Ga5As3Sb2 [R3m] / r²SCAN+D3(BJ)+SOC / ΔEf: -0.3 eV/atom
Ga2BaS2Te2 [#66] / PET-MAD-S 1.6 (machine-learned potential) / bulk modulus B: 28 GPa
NbScPb2O6 [#123], same cell size and shape as Pb2AlNbO6 / hybrid DFT (HSE06) / calculated smallest valence-to-conduction band gap at the same k-point: 2.107 eV; vs measured: unstrained NbScPb2O6 (alloy, Pm-3m): band gap 3.2 eV (optical absorption edge)
InTlYCsI6 [#146] / DFT (r2SCAN) / ΔEf: -1.4 eV/atom
HfPdAgAl [F-43m] / sX-LDA / V/N: 16 A^3/atom
Li2AgPS4 [I-42m] / DFT (PBEsol) / static relative permittivity: 8
RbMgH2F [P4/mmm] / WC / softest optical mode frequency at q = 0 (negative if unstable): 150.6 cm^-1
GaIn2B2N5 [Cm] / DFT (r2SCAN) / direction-averaged optical dielectric constant: 6.478 / n_avg (long-wavelength limit, mean over directions): 2.545
Y4Ga2Al [R-3m], on the lattice of Ca4Ga2Al / DFT (PBEsol) / N(E) within ~0.2 eV of EF: 0.932 states/eV per atom
K6OTe2 [#164] / PET-OMat-S (machine-learned potential) / c44: 9.68 GPa / Poisson's ratio νH in the Hill approximation: 0.239 / longitudinal wave speed cL in a polycrystal: 3.260 km s⁻¹ / transverse sound velocity vt of the polycrystalline aggregate: 1.909 km s⁻¹ / Debye temperature derived from elastic moduli: 194.8 K
Mg4ZnSe5 [R3m] / hybrid DFT (HSE06) / V/N: 26 A^3/atom
MgHgSn2As2P2 [C2] / DFT (PBEsol) / bulk modulus B: 57 GPa
Ta3Pd [Pm-3n] / MACE-MPA-0 (machine-learned potential) / V/N: 17 A^3/atom
CaCuSn [P4/nmm] / hybrid DFT (HSE06) / V/N: 24 A^3/atom
Zr2Lu3YP6 [#38], ε_biax = +1.5% in the (010) plane / LDA (VWN) / N(E) within ~0.4 eV of EF: 0.284 states/eV per atom
KAgH2F4 [I422] / hybrid DFT (HSE06) / softest optical mode frequency at q = 0 (negative if unstable): -55.31 cm^-1
B19 WIr [Pmma] / r²SCAN+rVV10 / V/N: 15 A^3/atom; vs measured: volume 14.78 Å³/atom (diffraction)
cubic inverse perovskite Sr3GeO / r²SCAN0 / calculated bandgap: 1.0 eV
InGa2PBi2 [P3m1] / DFT (LDA) / calculated bandgap: 0.0 eV
wurtzite ZnTe, +2.25% [1-100]/[11-20] shear strain / M08-SO / calculated smallest valence-to-conduction band gap at the same k-point: 3.656 eV; vs measured: ZnTe (P63mc): band gap 2.3 eV (nanostructure, micro-photoluminescence of single nanowires at room temperature)
PdBaO3 [#194] / LAK / energy relative to the P63mc phase: 11.29 meV/atom
InGa2Al3P6 [P-4m2] / PET-OMAD-S (machine-learned potential) / c44: 51.24 GPa / Poisson's ratio νH in the Hill approximation: 0.281 / Vickers hardness predicted by an empirical model: 6.026 GPa / longitudinal wave speed cL in a polycrystal: 6.196 km s⁻¹ / transverse sound velocity vt of the polycrystalline aggregate: 3.418 km s⁻¹ / Debye temperature derived from elastic moduli: 410.3 K
Al3Zn3SbAs2Se3 [#8] / DFT (r2SCAN) / V/N: 24 A^3/atom
In3AuCu2Ni3Pd3 [#2] / DFT (PBEsol) (remark: doubtful: the average over energy may be far from the value at the Fermi level itself, and can even change the other way) / N(E) within ~0.4 eV of EF: 0.403 states/eV per atom
scheelite-type WBaO4 / DFT (PBEsol) / maximum zone-centre phonon frequency ω_max of the modelled cell: 919.4 cm^-1
In4NAs2Sb [I-4] / DFT (PBEsol) / calculated bandgap: 0.0 eV
NaCa2InBr6 [R3] / DFT (LDA) (remark: doubtful: it includes the strain energy of another functional's geometry) / ΔEf: -1.9 eV/atom
Ca2LiAsO [#123] / rMS-RPBEl / ΔEf: -1.7 eV/atom
ZrS2 [#186], ε_biax = -1.5% in the (0001) plane / rev-vdW-DF2 / E_strain: 5.140 meV/atom / mean in-plane normal stress in the tension-positive convention: -2.451 GPa
Al5PAs3Sb [R3m] / DFT (PBEsol) / V/N: 24 A^3/atom
RuLiF6 [#148] / hybrid DFT (HSE06) / V/N: 14 A^3/atom
Ca2HfSe4 [I4/mmm] / DFT (r2SCAN) / theoretical density: 4.875 g cm⁻³ / mean nearest-neighbour distance: 2.642 Å / a: 5.116 Å / cell parameter along the c axis: 14.95 Å / average distance from the Ca site to its 9 nearest neighbors: 3.398 Å